Computed values

(01-18) rhombohedral praseodymium aluminate surface by r²SCAN -> surface energy 1.72 J/m2
Al2BiSb (Pmc21) by r²SCAN -> calculated least direct gap 0.94 eV
intermetallic ReCo2Ni2 (C2/m) by r²SCAN -> volume 11.3 Å³/atom
SnAsBr (I41/a) by r2SCAN+rVV10 -> density 4.83 g/cm³, energy above competing phases 97 meV/atom, cohesive energy 3.02 eV/atom
magnesium zinc oxide Mg3ZnO4 (I4/mmm) by r²SCAN -> formation energy -2.62 eV/atom
AcLaO2Te (Cmcm) by HSE -> formation energy -3.16 eV/atom
zirconium nickel phosphide Zr2Ni12P7 (P-6) by r²SCAN -> volume 11.8 Å³/atom [measured: volume = 11.93 Å³/atom (diffraction)]
Gd6CmO12 (R-3) by r²SCAN -> density 8.29 g/cm³, energy above competing phases 3 meV/atom, cohesive energy 6.68 eV/atom
BaAlSi (P-6m2), (10-11) surface by r²SCAN -> surface energy 0.67 J/m2
TmMoO4Cl (C2/m) by r²SCAN (remark: 4f levels left out) -> calculated band gap 2.89 eV
vanadium monoxide (Cmcm) by r2SCAN+U -> calculated band gap 2.47 eV
(111) intermetallic Sc2RuGa surface (Fm-3m) by r²SCAN -> surface energy 1.65 J/m2